Simulation summary

CsRb2As (space group Fm-3m) was studied in AFQMC on cohesion (with the RPA's size correction), where its auxiliary-field QMC cohesive energy E_coh equals 1.70 eV per atom and its proportion of the cohesion energy arising from correlation effects equals 70 %. Within r²SCAN+rVV10, Bi1 Br1 Mn1 O2 (space group P4mm, tetragonal) is found to have a largest local moment of 4.05 μ_B, a magnetization of 0.00 T and an energy advantage of parallel spin alignment over the best alternative arrangement of -63 meV per magnetic atom. Mn1 O4 Se1 (space group Cmcm, orthorhombic) was studied in hybrid DFT (HSE06), where its computed direct gap E_g^dir equals 3.70 eV. Within DFT (r2SCAN), Ge2 Nb2 Zr1 (space group P4/mbm, tetragonal) is found to have a density ρ of 8.01 g/cc, an energy relative to competing phases of 96 meV atom⁻¹, a cohesive energy per atom of 5.89 eV per atom and a total DOS at the Fermi energy of 0.26 per eV per atom. Fe1 Ge1 Ta1 (space group Amm2, orthorhombic) was studied in DFT (r2SCAN), where its density ρ equals 11.85 g/cc, its energy relative to competing phases equals 10 meV atom⁻¹, its cohesive energy per atom equals 5.76 eV per atom and its total DOS at the Fermi energy equals 0.50 per eV per atom. Measurements on SrSi (Cmcm) find a density of 3.49 g/cm³ (X-ray). SrSi (space group Immm) was studied in DFT (r2SCAN), where its density ρ equals 3.43 g/cc and its cohesive energy per atom equals 3.73 eV per atom. Experiment gives MgTe (P63mc) a formation enthalpy of -209.3 kJ/mol (wurtzite, 298 K). wurtzite MgTe was studied in r²SCANh, where its ΔE_f equals -1.1 eV per atom. Within a learned potential, harmonic, on a structure that the potential relaxed and DFT didn't, Al1 Cd2 Li1 S4 (space group I-4, tetragonal) is found to have a frequency of the softest zone-centre optic mode with a machine-learning interatomic potential (negative when imaginary) of 68 cm^-1, a maximum phonon frequency at Γ from a machine-learned interatomic potential (no NAC) of 452 cm^-1, a lowest phonon frequency at cell-doubling wavevectors from a machine-learning potential (negative if imaginary) of 48 cm^-1, a most negative phonon frequency (MLIP, 0 if no imaginary modes) of 0 cm^-1, a highest phonon wavenumber calculated with a machine-learning force field of 490 cm^-1 and a MLIP-predicted mean phonon wavenumber of 243 cm^-1. Cs4CoO3 (space group Imm2) was studied in DFT (r2SCAN), where its largest local moment equals 2.57 μ_B, its magnetization equals 0.00 T and its energy advantage of parallel spin alignment over the best alternative arrangement equals -51 meV per magnetic atom. Within r²SCAN+U, F8 In1 Na1 Ni2 (space group C2/m, monoclinic) is found to have a ΔE_f of -2.5 eV per atom. As measured, Co3 Sc2 Si1 (P63/mmc) has a volume of 13.96 Å³/atom (diffraction). Within DFT (r2SCAN), Co3 Sc2 Si1 (space group P63/mmc, hexagonal) (ISPIN = 1) is found to have a volume of 13 Å³/atom. Within DFT-PBE, Ca1 Ce1 Pt2 (space group Fm-3m, cubic) is found to have a magnetization M of 0.2 μB per atom. Ag1 Bi1 O8 W2 (space group I-4, tetragonal) was studied in DD-r²SCANH with spin-orbit coupling, where its computed bandgap energy equals 3.9 eV. Within DFT (r2SCAN), Mo1 O6 Pb1 Te1 (space group P-421m, tetragonal) is found to have a magnetization M of 0.0 μB per atom. L-Mg2NF was studied in the RPA on formation and cohesion (on PBEsol's orbitals), where its atomisation energy per atom within the random phase approximation (RPA) equals 4.00 eV per atom and its formation energy E_f at the RPA level equals -1.96 eV per atom. Ac2 Ag1 O4 (space group I4/mmm, tetragonal) was studied in r²SCAN+rVV10, where its magnetization M equals 0.0 μB per atom. Within DFT-PBE, In1 La1 S3 (space group Pnma, orthorhombic) is found to have a volume of 22 Å³/atom. Within hybrid DFT (HSE06), Co2 Cr1 O6 Ta1 (space group R3, rhombohedral) is found to have an E_g^HSE06 of 3.62 eV. Within DFT (r2SCAN), K1 Pt4 Si3 (space group P4/mmm, tetragonal) is found to have a magnetization M of 0.0 μB per atom. Within DFT-PBE, orthorhombic YNiO3 perovskite is found to have a magnetization M of 0.0 μB per atom. N2 Pt1 Rb2 (space group Immm, orthorhombic) was studied in hybrid DFT (HSE06), where its computed bandgap energy equals 1.8 eV. La1 P3 Sr3 (space group Pm-3m, cubic) was studied in DFT (r2SCAN), where its magnetization M equals 0.0 μB per atom. Ca1 Mo1 O6 Sr2 (space group Pmmn, orthorhombic) was studied in DFT (r2SCAN), where its density ρ equals 4.76 g/cc, its energy relative to competing phases equals 63 meV atom⁻¹ and its cohesive energy per atom equals 5.70 eV per atom. Within DFT (r2SCAN), Sr4O(PO4)2 (space group I-42m) is found to have a volume of 15 Å³/atom. Co1 Ge3 La1 (space group I4mm, tetragonal) was studied in DFT (r2SCAN), where its magnetization M equals 0.0 μB per atom. Within DFT (r2SCAN), Ca1 Fe2 O6 Zn1 (space group R3, rhombohedral) is found to have a density ρ of 5.13 g/cc and a cohesive energy per atom of 4.82 eV per atom. Ba1 H1 I1 (space group P4/nmm, tetragonal) was studied in hybrid DFT (HSE06), where its computed direct gap E_g^dir equals 3.58 eV. Cs2SrMgH6 (space group Fm-3m) was studied in G0W0 with the Bethe-Salpeter equation (from r²SCAN) (remark: estimated for the indirect exciton, with the direct one at 5.06 eV), where its computed optical band gap (G0W0-BSE) equals 4.72 eV. Within DFT (r2SCAN), Cu1 Li4 O4 Zn1 (space group Pmm2, orthorhombic) is found to have a computed bandgap energy of 1.2 eV. Within r²SCAN+U, CoMnO3 (space group R-3) (gap: own, wavelength: 589, thickness: 500) is found to have a computed absorption onset relative to the band gap of 0.03 eV, a computed Kane parameter E_p for the transition across the lowest direct bandgap of 0.23 eV, a 589 nm refractive index of 2.95 and a birefringence at 589 nm of 0.094. NiIr5Cu4 (space group P4/n) was studied in DFT-PBE, where its ΔE_f equals 0.1 eV per atom. Within DFT (r2SCAN), Co1 Sb1 Te1 (space group P213, cubic) is found to have a ΔE_f of -0.1 eV per atom.